DFT results

Cu₃PSe₃S (space group #8) / HSE06 / volume 20.0 Å³/atom
CaTm5MgS8 (space group Cmc21) / r²SCAN / volume 20.9 Å³/atom
calcium hydroxide bromide (Ca(OH)Br) (space group #186) / r²SCAN+rVV10 / volume 17.0 Å³/atom
AgCu₄Ta₃O₁₂ (space group #2) / r²SCAN+U / volume 10.8 Å³/atom
RbRhTe₂ (space group #164) / r²SCAN+rVV10 / volume 29.2 Å³/atom
barium manganite (BaMnO₃) (space group #185) / r²SCAN / volume 13.6 Å³/atom [measured: volume 13.46 Å³/atom (diffraction)]
ThMn3CoP12 (space group R-3) / r²SCAN / volume 14.4 Å³/atom
W₄ReN₃ (space group #156) / r²SCAN / volume 11.5 Å³/atom
PbNi2F6 (space group P-31m) / r²SCAN+U / volume 14.2 Å³/atom
AgAu₄I₅ (space group #5) / r²SCAN / volume 35.9 Å³/atom
V₂SiO₄ (space group #227) / r²SCAN+U / volume 10.0 Å³/atom
iridium oxide (IrO₂) (space group #136) / r²SCAN / volume 10.6 Å³/atom [measured: volume 10.68 Å³/atom (diffraction)]